Simulation summary

Task: estimate the r²SCAN+U result for La3TmCu28O48 (space group Fm-3) (remark: 4f moments left out).
Answer: largest atomic moment 0.85 μB and magnetisation 0.00 T

Q: What does r2SCAN give for the (100) surface of Y5Pd2 (space group C2/c) (remark: on (100), next to Y)?
A: The barrier to splitting adsorbed CH4 in r2SCAN is 0.67 eV, the barrier to splitting gaseous CH4 in r2SCAN is 0.532 eV, the energy of CH4's fragments side by side in r2SCAN is -1.48 eV and the transition-state energy for splitting CH4 in r2SCAN is 0.53 eV.

Task: estimate the r2SCAN result for monoclinic Ga$_{5}$As$_{3}$Te$_{3}$ (space group Pc, No. 7).
Answer: volume 26.6 Å³ per atom

Task: estimate the r²SCAN, without spin-orbit coupling, over all directions result for Lu2HgO4 (space group C2/m).
Answer: mean electron effective mass 1.16 electron masses

Task: estimate the LDA result for H$_{\mathrm{i}}$ in tetragonal zirconium germanide Zr$_{3}$Ge (space group P4$_{2}$/n, No. 86).
Answer: binding energy of one added H atom 1.20 eV, volume that one added H atom takes up 2.1 Å³ and change of the cell's net moment with one H atom added 0.00 μB

Q: What does r²SCAN+rVV10 give for the tetragonal ordered Hg$_{0.5}$Cd$_{0.5}$Te (1 0 0) surface (space group P$\bar{4}$m2, No. 115)?
A: The surface energy is 0.31 J/m².

Q: What does r2SCAN give for the orthorhombic titanium zinc oxide Ti$_{3}$ZnO (1 3 0) surface (space group Cmcm, No. 63) (remark: on (130), next to Ti)?
A: The barrier to splitting adsorbed H2 in r2SCAN is 0.18 eV and the transition-state energy for splitting H2 in r2SCAN is -0.34 eV.

Q: What does r²SCANh give for triclinic NaAg$_{7}$Cd$_{4}$Si$_{4}$S$_{16}$ (space group P1, No. 1)?
A: The formation energy is -0.67 eV per atom.

Q: What does HSE06, as a correction to r²SCAN+U+rVV10 give for the α-MnO$_{2}$ (1 1 0) surface?
A: The ionisation energy by HSE06 is 8.99 eV and the electron affinity by HSE06 is 5.93 eV.
Experimentally, MnO2 (β, P42/mnm) has an electron affinity of 5.29 eV (pyrolytic, high vacuum after heat treatment).

Task: estimate the r2SCAN result for monoclinic magnesium tantalum nitride Mg$_{5}$Ta$_{3}$N$_{8}$ (space group C2/m, No. 12).
Answer: volume 10.4 Å³ per atom

Q: What does r2SCAN give for cubic Nb-Pd compound Nb$_{3}$Pd (space group Pm$\bar{3}$n, No. 223)?
A: The net magnetic moment is 0.00 μB per atom.

Task: estimate the the study of a defect (r²SCAN+rVV10, against HSE06's band edges) result for H$_{\mathrm{i}}$ in rhombohedral rubidium sodium silver phosphide RbNa$_{2}$Ag$_{3}$P$_{2}$ (space group R$\bar{3}$m, No. 166).
Answer: defect's formation energy in mid-gap, under the growth that favours it 1.32 eV

Task: estimate the r2SCAN result for SrZnB2O5 (space group C2).
Answer: formation energy -2.61 eV per atom

Q: What does r2SCAN give for triclinic magnesium iron vanadium oxide Mg$_{3}$Fe$_{4}$V$_{6}$O$_{24}$ (space group P$\bar{1}$, No. 2)?
A: The bulk modulus is 96 GPa.

Q: What does r2SCAN give for trigonal calcium ruthenium vanadium oxide Ca$_{24}$Ru$_{5}$VO$_{36}$ (space group P$\bar{3}$, No. 147)?
A: The shear modulus is 59 GPa and the Young's modulus is 153 GPa.

Q: What does r2SCAN give for orthorhombic U-Al compound UAl$_{5}$ (space group Cmmm, No. 65)?
A: The bulk modulus is 84 GPa.

Q: What does HSE06 give for tetragonal ZnGa$_{2}$SiAs$_{4}$ (space group I$\bar{4}$2m, No. 121)?
A: The formation energy is -0.36 eV per atom.

Q: What does r²SCAN+rVV10 give for Ta3Te2 (space group I4/mmm)?
A: The elongation of the equilibrium shape is 1, the flatness of the equilibrium shape is 4.295, the share of the equilibrium shape on its main form of face is 66 %, the mean surface energy of the equilibrium shape is 0.55 J/m², the formation energy of a 5 nm particle is -0.151 eV per atom and the sphericity of the equilibrium shape is 0.67.

Task: estimate the r2SCAN result for V$_{\mathrm{N}}^{×}$ in hexagonal barium iron nitride Ba$_{3}$FeN$_{3}$ (space group P6$_{3}$/m, No. 176) (μ_N at the N-rich limit).
Answer: formation energy 2.51 eV

Q: What does r2SCAN give for rhombohedral sodium copper antimonide NaCu$_{3}$Sb$_{2}$ (space group R$\bar{3}$m, No. 166)?
A: The bulk modulus is 51 GPa.

Q: What does r2SCAN give for the orthorhombic Mn-Pd compound Mn$_{3}$Pd$_{5}$ (2 2 1) surface (space group Cmmm, No. 65)?
A: The adsorption energy of H by r2SCAN is -0.52 eV, the adsorption energy of O by r2SCAN is -0.23 eV and the adsorption energy of H less that of O by r2SCAN is -0.29 eV.

Q: What does r²SCAN+rVV10, against HSE06's band edges give for N on O's site in Ba5P2O2 (space group Ima2)?
A: The defect's deepest level, from the nearer band edge is 0.61 eV, the defect's donor level, below the conduction-band bottom is 1.39 eV, the defect's acceptor level, above the valence-band top is 0.61 eV, the defect's classical barrier to capture is 0.38 eV and the peak energy of the acceptor's emission is 0.82 eV.

Task: estimate the r2SCAN result for the tetragonal Sr-Ni-Sn compound SrNiSn$_{3}$ (1 1 2) surface (space group I4mm, No. 107) (spin-paired calculation).
Answer: surface energy 0.66 J/m²

Task: estimate the r²SCAN, against HSE06's band edges result for V$_{\mathrm{Sc}}$ in rhombohedral scandium rhodium oxide Sc$_{3}$RhO$_{6}$ (space group R$\bar{3}$, No. 148).
Answer: defect's acceptor level, above the valence-band top 1.16 eV and defect's deepest level, from the nearer band edge 1.89 eV

Task: estimate the LDA result for L21 ScPd$_{2}$Al.
Answer: computed band gap 0.00 eV

Q: What does r2SCAN give for hexagonal gadolinium manganese copper phosphide Gd$_{2}$Mn$_{3}$Cu$_{9}$P$_{7}$ (space group P$\bar{6}$, No. 174)?
A: The density is 7.05 g/cm³, the energy above competing phases is -15 meV/atom, the cohesive energy is 4.21 eV/atom and the states at Fermi level is 0.08 per eV per atom.

Task: estimate the PBEsol ΔSCF, scaled to measurement result for YSeF (space group P63/mmc).
Answer: estimated energy of Ce³⁺'s lowest 4f-5d absorption 2.59 eV

Q: What does PBEsol give for hexagonal tungsten nitride W$_{2}$N (space group P6$_{3}$/mmc, No. 194)?
A: The shear modulus is 140 GPa and the Young's modulus is 374 GPa.
In the lab, W2N (fcc, Fm-3m) shows a Young's modulus of 295 GPa (film, 298 K, nanoindentation).

Task: estimate the r²SCAN+rVV10 result for tetragonal thallium manganese chloride Tl$_{2}$MnCl$_{4}$ (space group I4/mmm, No. 139).
Answer: density 5.24 g/cm³, energy above competing phases 16 meV/atom and cohesive energy 3.34 eV/atom

Q: What does r2SCAN give for V$_{\mathrm{Mn}}^{×}$ in full-Heusler Ni$_{2}$MnSb?
A: The change of the net moment by a vacancy is -4.08 μB.

Q: What does r2SCAN give for scheelite TbVO$_{4}$?
A: The density is 6.37 g/cm³ and the energy above competing phases is 22 meV/atom.

Q: What does r2SCAN give for FeSi-type RuSi?
A: The density is 8.24 g/cm³, the energy above competing phases is -77 meV/atom and the cohesive energy is 6.14 eV/atom.
In the lab, it shows a density of 8.25 g/cm³ (FeSi type).